Task: estimate the DFT-r2SCAN result for TaV2 Laves phase in No. 227.
Answer: volume per atom 14.9 Å^3/atom
Experimentally, it has a volume of 15.29 Å³/atom (diffraction).

Q: What does DFT-r2SCAN give for beta-MoB2 in No. 166?
A: The volume per atom is 9.1 Å^3/atom.
Measurements on MoB2 (P6/mmm) find a volume of 8.14 Å³/atom (diffraction).

Q: What does DFT-PBEsol give for α-NiS in No. 194?
A: The volume per atom is 12.7 Å^3/atom.
As measured, it has a volume of 13.71 Å³/atom (300 K, diffraction).

Q: What does DFT-PBE give for ZrSnS4 in No. 82 (remark: doubtful: it relaxed to a cell whose proportions differ from the given one's by over 8%)?
A: The volume per atom is 32.0 Å^3/atom.

Q: What does DFT-PBEsol give for Nowotny–Juza LiZnP?
A: The volume per atom is 15.2 Å^3/atom.
In experiments on LiZnP (F-43m), the volume is 16.08 Å³/atom (diffraction).

Q: What does DFT-PBE give for hcp Y in P63/mmc?
A: The volume per atom is 32.8 Å^3/atom.
In the lab, it shows a volume of 33.79 Å³/atom (diffraction).

Q: What does DFT-PBEsol give for α-Ti?
A: The volume per atom is 16.7 Å^3/atom.
In experiments on it, the volume is 17.66 Å³/atom (diffraction).

Q: What does DFT-r2SCAN give for rock salt CaS?
A: The volume per atom is 23.2 Å^3/atom.
In experiments on it, the volume is 23.03 Å³/atom (diffraction).

Task: estimate the DFT-PBEsol result for fcc Al (biaxially strained by +1.6% in the (111) plane).
Answer: volume per atom 16.5 Å^3/atom
When unstrained Al (Fm-3m) is measured, the volume is 16.60 Å³/atom (diffraction).

Q: What does DFT-PBE give for c-BN (biaxially strained by +0.5% in the (111) plane)?
A: The volume per atom is 6.0 Å^3/atom.
As measured, unstrained BN (F-43m) has a volume of 5.91 Å³/atom (diffraction).

Task: estimate the PBE+D3(BJ) result for CaC2 in No. 139.
Answer: volume per atom 15.6 Å^3/atom
In the lab, CaC2 (P-1) shows a volume of 16.32 Å³/atom (diffraction).

Q: What does PBE+D3(BJ) give for rock-salt AgBr in Fm-3m (at 4 GPa)?
A: The volume per atom is 22.2 Å^3/atom.
In experiments on AgBr (Fm-3m) at ambient pressure, the volume is 24.07 Å³/atom (diffraction).

Q: What does rigid-ion Morse (force field) give for delafossite CuAlO2 in R-3m (at 8 GPa)?
A: The volume per atom is 9.4 Å^3/atom.
When CuAlO2 (R-3m) at ambient pressure is measured, the volume is 10.04 Å³/atom (diffraction).

Q: What does DFT-PBEsol give for ScGaPAs in No. 160?
A: The volume per atom is 24.1 Å^3/atom.

Task: estimate the PET-OMAD-S (machine-learned potential) result for beta-tin Si.
Answer: volume per atom 15.0 Å^3/atom
When Si (Fd-3m) is measured, the volume is 20.02 Å³/atom (300 K, diffraction).

Task: estimate the DFT-PBEsol result for MgAl7 in No. 187.
Answer: volume per atom 16.9 Å^3/atom

Task: estimate the PET-MAD-S 1.6 (machine-learned potential) result for Na3As-type Na3P (biaxially strained by -2% in the (0001) plane).
Answer: volume per atom 22.2 Å^3/atom
Measurements on unstrained Na3P (P63/mmc) find a volume of 23.32 Å³/atom (165 K, diffraction).

Q: What does DFT (LDA) give for ceria (CeO2) in No. 225 (at 6 GPa)?
A: The volume per atom is 12.5 Å^3/atom.
In the lab, CeO2 (Fm-3m) at ambient pressure shows a volume of 13.18 Å³/atom (298 K, diffraction).

Task: estimate the DFT-PBEsol result for KNaI2 in P4/mmm.
Answer: volume per atom 38.2 Å^3/atom

Task: estimate the DFT-PBEsol result for Zr2HfCN2 in No. 139.
Answer: volume per atom 12.0 Å^3/atom

Q: What does DFT (LDA) give for cubic NbC?
A: The volume per atom is 10.8 Å^3/atom.
Measurements on it find a volume of 11.16 Å³/atom (diffraction).

Task: estimate the PET-OMAD-S (machine-learned potential) result for B2 RhY in Pm-3m.
Answer: volume per atom 19.3 Å^3/atom
In the lab, RhY (Pm-3m) shows a volume of 19.77 Å³/atom (diffraction).

Q: What does PET-OMat-S (machine-learned potential) give for rock-salt HfN in Fm-3m?
A: The volume per atom is 11.6 Å^3/atom.
In the lab, it shows a volume of 11.53 Å³/atom (diffraction).

Q: What does DFT (LDA) give for AlB2-type VB2 in P6/mmm?
A: The volume per atom is 7.5 Å^3/atom.
Experimentally, it has a volume of 7.93 Å³/atom (295 K, diffraction).

Task: estimate the DFT-r2SCAN result for hexagonal close-packed Os.
Answer: volume per atom 14.0 Å^3/atom
In experiments on it, the volume is 13.98 Å³/atom (diffraction).

Task: estimate the rSCAN result for GaYN2 in No. 115.
Answer: volume per atom 14.7 Å^3/atom

Task: estimate the DFT-r2SCAN result for OsO2 in P42/mnm.
Answer: volume per atom 10.6 Å^3/atom
Experiment gives it a volume of 10.75 Å³/atom (diffraction).

Task: estimate the DFT-PBE result for AlB2-type YB2 in No. 191.
Answer: volume per atom 12.1 Å^3/atom
Experiment gives it a volume of 11.98 Å³/atom (diffraction).

Task: estimate the DFT (LDA) result for BaCdO2 in No. 123.
Answer: volume per atom 16.7 Å^3/atom
In the lab, BaCdO2 (Pnma) shows a volume of 16.86 Å³/atom (diffraction).

Q: What does PET-OMat-S (machine-learned potential) give for NbSiAs in No. 129 (at 4 GPa)?
A: The volume per atom is 16.0 Å^3/atom.
In the lab, NbSiAs (P4/nmm) at ambient pressure shows a volume of 16.04 Å³/atom (diffraction).

Q: What does rSCAN give for TiSiC2 in No. 115 (biaxially strained by +1% in the (110) plane)?
A: The volume per atom is 11.8 Å^3/atom.

Task: estimate the DFT-r2SCAN result for fluorite-type AuGa2.
Answer: volume per atom 18.9 Å^3/atom
Experimentally, it has a volume of 18.57 Å³/atom (diffraction).